NdScO3 (Pnma) by DFT-r2SCAN => lattice parameter a 5.800 Å, lattice parameter b 8.020 Å, lattice parameter c 5.579 Å; vs experiment: a = 5.777, b = 8.007, c = 5.581 Å (diffraction, on the paper's own axes)
bismuth iron molybdate (Bi$_{3}$FeMo$_{2}$O$_{12}$) (C2/c, no. 15) by HSE06+D3 (remark: D3 may have made this false) => μ$_{spin}$(Fe) 3.87 μB
zinc-blende ZnSe (F-43m) by DFT-PBE => bulk elastic modulus 57 GPa; vs experiment: bulk modulus = 61.8 GPa
B20 FeGe (P213) by rVV10 => formation energy from the elements 0.00 eV atom⁻¹